{"formula": "CdSn3O4", "sg": "Amm2", "case": "+1% equibiaxial strain in (001)", "xc": "r²SCAN+D3(BJ)", "lowest Γ-point phonon frequency excluding acoustic modes (imaginary reported as negative) [1/cm]": 75.09}
{"formula": "TiAl3-type Pd3In", "case": "+2% equibiaxial strain in (110)", "xc": "r2SCAN", "strain along the (110) plane normal [%]": -2.102}
{"formula": "Ag8Ga", "sg": "I4/mmm", "xc": "SevenNet-l3i5 (machine-learned potential)", "lowest Γ-point phonon frequency excluding acoustic modes (imaginary reported as negative) [1/cm]": 67.24}
{"formula": "Sn3S2Se4", "sg": "P-3m1", "case": "+4.5% biaxial strain in (0001), no Poisson relaxation", "xc": "r²SCAN+rVV10", "strain energy [meV atom⁻¹]": 42.85, "avg. in-plane stress (+ = tension) [GPa]": 5.455}
{"formula": "TlInSe2O6F2", "sg": "Pm", "xc": "N12", "directional harmonic mean hole mass ⟨1/mh*⟩⁻¹ [m0]": 1.542}
{"formula": "NbWTiC3", "sg": "Amm2", "xc": "PET-MAD-S 1.6 (machine-learned potential)", "cell volume per atom [Å³ per atom]": 10.9}
{"formula": "TaNi2Sn", "sg": "Fm-3m", "xc": "HSE06", "lowest Γ-point phonon frequency excluding acoustic modes (imaginary reported as negative) [1/cm]": 140.5}
{"formula": "ordered Mg0.5Cd0.5Se", "sg": "R3m", "case": "-2.4% strain applied along the [0001] axis", "xc": "PBEsol", "cell volume per atom [Å³ per atom]": 26.9}
{"formula": "Cu3In", "sg": "P63/mmc", "xc": "PBEsol", "computed energy band gap [eV]": 0.00}
{"formula": "Ca3FeNb2O9", "sg": "P-3m1", "xc": "PBEsol", "remark": "doubtful", "total magnetic moment per atom [μ_B/atom]": 0.27}
{"formula": "hexagonal delafossite ScCuO2", "case": "2.5 GPa", "xc": "r2SCAN", "cell volume per atom [Å³ per atom]": 12.6, "experiment": "ScCuO2 (P63/mmc) at ambient pressure: volume = 12.77 Å³/atom (100 K, diffraction)"}
{"formula": "Lu3InC2F4", "sg": "Cm", "xc": "PBEsol", "remark": "doubtful", "directional harmonic mean hole mass ⟨1/mh*⟩⁻¹ [m0]": 0.670}